At the PBEsol level, InAlAs2 [P3m1] (+3.6% uniaxial strain along [0001]) shows a unit-cell parameter a of 4.119 Å, a c lattice constant of 28.32 Å, a mass per unit volume of 4.657 g/cm^3, an avg. NN distance rNN of 2.539 Å, a minimum distance from Al to its nearest neighbors of 2.505 Å and a maximum distance from Al to its first-shell neighbors of 2.523 Å.
According to PBEsol, BaTe2 [#140] ((001) plane strained biaxially by +1%) has a unit-cell parameter a of 7.137 Å, a c lattice constant of 8.865 Å, a mass per unit volume of 5.774 g/cm^3, an avg. NN distance rNN of 3.051 Å, a minimum distance from Te to its nearest neighbors of 2.806 Å and a maximum distance from Te to its first-shell neighbors of 2.806 Å. In the lab, unstrained BaTe2 (I4/mcm) shows a = 7.181, c = 8.898 Å (single crystal, single-crystal X-ray diffraction).
According to PBEsol, ordered Na0.4Li0.6F [#139] ((001) plane strained biaxially by +3%) has a unit-cell parameter a of 3.198 Å, a c lattice constant of 20.71 Å, a mass per unit volume of 2.538 g/cm^3, an avg. NN distance rNN of 1.973 Å, a minimum distance from Na to its nearest neighbors of 2.185 Å and a maximum distance from Na to its first-shell neighbors of 2.357 Å.
At the PBEsol level, Fe3CoB4 [Pm] (-3.6% uniaxial strain along [010]) shows a unit-cell parameter a of 3.964 Å, a lattice parameter b of 2.857 Å, a c lattice constant of 5.380 Å, a mass per unit volume of 7.351 g/cm^3, an avg. NN distance rNN of 1.930 Å and a minimum distance from B to its nearest neighbors of 1.767 Å.
At the PBEsol level, Pb2ZrNbO6 [#99] (at 7.5 GPa) shows a unit-cell parameter a of 5.720 Å, a c lattice constant of 4.043 Å, a mass per unit volume of 8.717 g/cm^3, an avg. NN distance rNN of 2.124 Å and a mean Nb-site bond distance (CN = 6) of 1.993 Å.
According to PBEsol, Si2CGe [#156] (uniaxial [11-20] strain of +1.6%) has a unit-cell parameter a of 3.425 Å, a c lattice constant of 11.75 Å, a mass per unit volume of 3.867 g/cm^3, an avg. NN distance rNN of 2.053 Å, a minimum distance from Si to its nearest neighbors of 1.895 Å and a maximum distance from Si to its first-shell neighbors of 2.341 Å.
At the PBE+U level, Sr2VIrO6 [#12] shows a unit-cell parameter a of 9.617 Å, a lattice parameter b of 5.539 Å, a c lattice constant of 5.608 Å and a cell angle beta (conventional cell) of 125.5 degrees.
According to r2SCAN, GaAl2As3 [#156] has a unit-cell parameter a of 4.013 Å, a c lattice constant of 9.826 Å, a mass per unit volume of 4.222 g/cm^3 and an avg. NN distance rNN of 2.456 Å.
According to PBEsol, 6H-Ba4Ta2O9 [#176] ((0001) plane strained biaxially by +1.2%) has a unit-cell parameter a of 6.120 Å, a c lattice constant of 16.23 Å, a mass per unit volume of 6.655 g/cm^3, an avg. NN distance rNN of 2.147 Å, a minimum distance from Ba to its nearest neighbors of 2.616 Å and a maximum distance from Ba to its first-shell neighbors of 3.419 Å. Experimentally, unstrained Ba4Ta2O9 (P63/m) has a = 6.189, c = 16.128 Å (diffraction).
According to PBEsol, PdNiSi [P3m1] (+0.5% uniaxial strain along [1-100]) has a unit-cell parameter a of 3.958 Å, a c lattice constant of 5.599 Å, a mass per unit volume of 8.476 g/cm^3, an avg. NN distance rNN of 2.348 Å, a minimum distance from Ni to its nearest neighbors of 2.227 Å and a maximum distance from Ni to its first-shell neighbors of 2.953 Å.
According to PBE, ordered Hf0.5Zr0.5C [#166] (at 2.5 GPa) has a unit-cell parameter a of 3.297 Å, a c lattice constant of 16.15 Å, a mass per unit volume of 9.626 g/cm^3, an avg. NN distance rNN of 2.326 Å, a minimum distance from Zr to its nearest neighbors of 2.342 Å and a maximum distance from Zr to its first-shell neighbors of 2.342 Å.
At the LDA level, NaBiTi2O6 [#146] (at 4 GPa) shows a unit-cell parameter a of 5.363 Å, a c lattice constant of 13.19 Å, a mass per unit volume of 6.421 g/cm^3 and an avg. NN distance rNN of 1.959 Å. Experiment gives Na0.5Bi0.5TiO3 (alloy, rhombohedral perovskite, R3c) at ambient pressure a density of 6.01 g/cm³ (ceramic, X-ray density, powder XRD Rietveld).
According to PBE, Pr2TiAlO6 [#148] has a unit-cell parameter a of 5.484 Å, a c lattice constant of 13.27 Å, a mass per unit volume of 6.526 g/cm^3 and an avg. NN distance rNN of 2.031 Å.
According to r2SCAN, ordered Si0.5Sn0.5 [#166] has a unit-cell parameter a of 4.209 Å, a c lattice constant of 21.21 Å, a mass per unit volume of 4.496 g/cm^3 and an avg. NN distance rNN of 2.555 Å.
According to PBEsol, 27R-SiC [#160] (uniaxial [1-100] strain of +2%) has a unit-cell parameter a of 3.123 Å, a c lattice constant of 67.92 Å, a mass per unit volume of 3.171 g/cm^3, an avg. NN distance rNN of 1.892 Å, a minimum distance from C to its nearest neighbors of 1.891 Å and a maximum distance from C to its first-shell neighbors of 1.909 Å. Experimentally, unstrained SiC (27R, R3m) has a = 3.08, c = 68 Å and a density of 3.21 g/cm³.
According to PBE+D3(BJ), Re2WTiTe8 [#6] (at 0.5 GPa) has a unit-cell parameter a of 6.313 Å, a lattice parameter b of 3.440 Å, a c lattice constant of 13.24 Å, a mass per unit volume of 9.416 g/cm^3, an avg. NN distance rNN of 2.710 Å and a minimum distance from W to its nearest neighbors of 2.688 Å.
At the PBE level, SrPbNd4O8 [Amm2] shows a unit-cell parameter a of 11.45 Å, a lattice parameter b of 3.522 Å, a c lattice constant of 11.64 Å, a mass per unit volume of 7.074 g/cm^3, an avg. NN distance rNN of 2.361 Å and a minimum distance from Pb to its nearest neighbors of 2.394 Å.
According to PBE, FeNi5 [#164] has a unit-cell parameter a of 2.495 Å, a c lattice constant of 12.26 Å, a mass per unit volume of 8.775 g/cm^3, an avg. NN distance rNN of 2.490 Å, a minimum distance from Fe to its nearest neighbors of 2.495 Å and a maximum distance from Fe to its first-shell neighbors of 2.507 Å.
At the PBE+U level, NaNiSn3O8 [#8] shows a unit-cell parameter a of 14.66 Å, a lattice parameter b of 3.209 Å, a c lattice constant of 10.28 Å and a cell angle beta (conventional cell) of 133.4 degrees.
At the LDA level, a nanosheet of GeBiSbS4 shows a unit-cell parameter a of 3.823 Å, an avg. NN distance rNN of 2.642 Å, an out-of-plane distance between the outermost atoms of 9.811 Å, a minimum distance from S to its nearest neighbors of 2.478 Å and a maximum distance from S to its first-shell neighbors of 2.956 Å.
According to PBE+D3(BJ), AuCu3O8 [#38] (at 2 GPa) has a unit-cell parameter a of 8.953 Å, a lattice parameter b of 2.905 Å, a c lattice constant of 9.725 Å, a mass per unit volume of 6.770 g/cm^3, an avg. NN distance rNN of 1.918 Å and a minimum distance from O to its nearest neighbors of 1.879 Å.
At the PBEsol level, Li2PbHfSe4 [#25] (at 3 GPa) shows a unit-cell parameter a of 3.822 Å, a lattice parameter b of 5.387 Å, a c lattice constant of 8.245 Å, a mass per unit volume of 6.998 g/cm^3, an avg. NN distance rNN of 2.661 Å and a minimum distance from Se to its nearest neighbors of 2.618 Å.
According to PBE, WMn3Co4P4 [#6] has a unit-cell parameter a of 5.887 Å, a lattice parameter b of 3.505 Å, a c lattice constant of 6.728 Å, a mass per unit volume of 8.471 g/cm^3, an avg. NN distance rNN of 2.276 Å and a cell angle beta (conventional cell) of 90.15 degrees.
At the r2SCAN level, Ga3AsSb2 [Imm2] shows a unit-cell parameter a of 4.232 Å, a lattice parameter b of 12.68 Å, a c lattice constant of 5.971 Å, a mass per unit volume of 5.467 g/cm^3, an avg. NN distance rNN of 2.527 Å and a minimum distance from Ga to its nearest neighbors of 2.460 Å.
At the PBE level, wurtzite CdTe ((0001) plane strained biaxially by -2%) shows a unit-cell parameter a of 4.582 Å, a c lattice constant of 7.781 Å, a mass per unit volume of 5.634 g/cm^3, an avg. NN distance rNN of 2.839 Å, a minimum distance from Te to its nearest neighbors of 2.839 Å and a maximum distance from Te to its first-shell neighbors of 2.861 Å. In the lab, unstrained CdTe (hexagonal, P63mc) shows a = 4.57, c = 7.47 Å. In the lab, unstrained CdTe (wurtzite, P63mc) shows a density of 5.9 g/cm³ (300 K).
At the PBE level, Cu2ZnSnSe4 [#121] shows a unit-cell parameter a of 5.766 Å, a c lattice constant of 11.54 Å, a mass per unit volume of 5.430 g/cm^3 and an avg. NN distance rNN of 2.467 Å. When it is measured, a = 5.681, c = 11.34 Å (stannite, 300 K) and the density is 5.67 g/cm³ (stannite, 298 K).
At the PBEsol level, Al4P2AsSb [Pmm2] (+1% uniaxial strain along [010]) shows a unit-cell parameter a of 4.024 Å, a lattice parameter b of 8.141 Å, a c lattice constant of 5.653 Å, a mass per unit volume of 3.287 g/cm^3, an avg. NN distance rNN of 2.437 Å and a minimum distance from Al to its nearest neighbors of 2.406 Å.
At the PBEsol level, Al2B2N3Sb [Amm2] (at 8 GPa) shows a unit-cell parameter a of 2.881 Å, a lattice parameter b of 7.483 Å, a c lattice constant of 9.572 Å, a mass per unit volume of 3.852 g/cm^3, an avg. NN distance rNN of 1.638 Å and a minimum distance from B to its nearest neighbors of 1.430 Å.
According to PBE, MgInAlO4 [#160] (uniaxial [1-100] strain of +1%) has a unit-cell parameter a of 3.338 Å, a c lattice constant of 25.34 Å, a mass per unit volume of 4.721 g/cm^3, an avg. NN distance rNN of 1.960 Å, a minimum distance from O to its nearest neighbors of 1.869 Å and a maximum distance from O to its first-shell neighbors of 2.212 Å.
At the PBEsol level, CaCdGeP2 [P63mc] (-1% uniaxial strain along [11-20]) shows a unit-cell parameter a of 3.959 Å, a c lattice constant of 16.74 Å, a mass per unit volume of 4.225 g/cm^3, an avg. NN distance rNN of 2.564 Å, a minimum distance from Cd to its nearest neighbors of 2.509 Å and a maximum distance from Cd to its first-shell neighbors of 2.644 Å.
At the PBEsol level, LiGaVS4 [Imma] (+3% biaxial strain in the (100) plane) shows a unit-cell parameter a of 6.485 Å, a lattice parameter b of 7.414 Å, a c lattice constant of 10.73 Å, a mass per unit volume of 3.295 g/cm^3, an avg. NN distance rNN of 2.388 Å and a minimum distance from S to its nearest neighbors of 2.368 Å.
At the PBE level, Sr2TiPbO6 [#38] (at 6 GPa) shows a unit-cell parameter a of 8.025 Å, a lattice parameter b of 5.808 Å, a c lattice constant of 5.856 Å, a mass per unit volume of 6.404 g/cm^3, an avg. NN distance rNN of 2.069 Å and a minimum distance from Sr to its nearest neighbors of 2.600 Å.